We ran PBE+D3(BJ) on MgSiAs2 (R-3m) and found that its calculated band gap is 0.00 eV. In experiments on MgSiAs2 (I-42d), the band gap is 1.83 eV.
When ordered Zr₀.₅Hf₀.₅O₂ (Cmmm, no. 65) is calculated with GGA-PBEsol, the calculated band gap is 3.40 eV.
When a sheet of ordered WSe₁.₅Te₀.₅ is calculated with GGA-PBE, the calculated band gap is 1.40 eV.
We ran rVV10 on B2 IrHf and found that its calculated band gap is 0.00 eV.
We ran HSE06@PBE on LaTaO4 (P-4m2) and found that its calculated band gap is 3.91 eV.
When In2GaAlO6 (P-6m2) (at 3 GPa) is calculated with GW (G0W0@PBE), the calculated band gap is 3.24 eV.
When InB₇N₈ (Cmm2, no. 35) (at p = 4 GPa) is calculated with rev-vdW-DF2, the calculated band gap is 2.36 eV.
We ran WC on NbTaCN (P4/mmm, no. 123) ((100) biaxial strain, ε = +1.2%) and found that its calculated band gap is 0.00 eV.
When RuZrN₂ (R3̄m, no. 166) is calculated with BLYP, the calculated band gap is 0.31 eV.
We ran PBE+D3(BJ) on ordered GaSe₀.₅S₀.₅ (P3m1, no. 156) and found that its calculated band gap is 1.12 eV.
We ran HSE06@PBE on rock-salt AgCl (Fm3̄m, no. 225) (at p = 2 GPa) and found that its calculated band gap is 2.34 eV. In the lab, AgCl (Fm-3m) at ambient pressure shows a band gap of 3.25 eV (0 K, indirect).
When CuSbI₄ (P2/m, no. 10) is calculated with GGA-PBE, the calculated band gap is 0.45 eV.
We ran DFT-LDA on Ga2AlP3 (P-3m1) and found that its calculated band gap is 0.00 eV.
We ran HSE06@PBE on smithsonite (ZnCO₃) (R3̄c, no. 167) and found that its calculated band gap is 5.84 eV.
When ordered Sn₀.₅Si₀.₅O₂ (Cmmm, no. 65) (uniaxial [100] strain of -0.5%) is calculated with HSE06@PBE, the calculated band gap is 3.71 eV.
When marcasite-type RuAs2 (Pnnm) is calculated with HSE, the calculated band gap is 1.08 eV. As measured, RuAs2 (Pnnm) has an optical gap of 0.8 eV (300 K, direct, approximate).